1. Ga3SbS4 in I4/mmm, (100) surface, 8.2 Å film: PBE work function 4.3 eV
2. orthorhombic B3NP2 in Imm2, (1 0 0) surface plane, 4.5 Å slab: r2SCAN work function 5.8 eV
3. delta′-NbN, (10-10) surface plane, 10.2 Å slab: r2SCAN work function 3.7 eV [measured: NbN (phase not stated): work function 3.92 eV]
4. orthorhombic Pd-Au-Sn compound PdAuSn8 in C222, (0 1 0) surface plane, 5.9 Å slab: PBEsol work function 4.2 eV
5. monoclinic NbWS2Se2 in Cm, sheet, 1 layer thick: PBE+D3(BJ) (remark: doubtful) work function 5.8 eV
6. Co3Ag in I4/mmm, (100) surface, 3.7 Å film: PW91 work function 4.1 eV
7. tetragonal ordered Zr0.2Ti0.8N in I4/m, (0 0 1) surface plane, 6.4 Å slab: PBEsol work function 2.8 eV
8. rocksalt TiC, (0 0 1) surface plane, 17.2 Å slab: PBEsol work function 4.6 eV [measured: work function 3.8 eV ((001) face, experiment quoted from Oshima et al.)]
9. PdTa2S2Se4 in Cm, sheet, 1 layer: PBE+D3(BJ) (remark: doubtful) work function 5.3 eV
10. trigonal TaNbCN in P3m1, (11-20) surface plane, 4.5 Å slab: LDA work function 3.8 eV
11. Zr2N2ClBr, vanadium-on-Zr substitution (site 1 of 2) in a sheet, site fraction 1/8: PBE (remark: doubtful) work function 5.1 eV
12. CaF2-type AuIn2, (1 1 1) surface plane, 7.7 Å slab: PBE (remark: doubtful: the k-mesh, or the interpolation on it, may be too coarse) work function 3.9 eV
13. rhombohedral Sb, (0001) surface plane, 18.4 Å slab: PBEsol work function 4.3 eV [measured: Sb (rhombohedral, R-3m): work function 4.6 eV]
14. cubic Sn in Fm-3m, (0 0 1) surface plane, 9.5 Å slab: PBEsol (remark: doubtful) work function 4.2 eV [measured: Sn (β, tetragonal, I41/amd): work function 4.38 eV (photoelectric)]
15. δ-TiH2 in Fm-3m, (1 1 0) surface plane, 10.8 Å slab: PBEsol work function 3.2 eV
16. hexagonal FeBC in P63mc, (10-10) surface plane, 9.4 Å slab: PBE work function 4.2 eV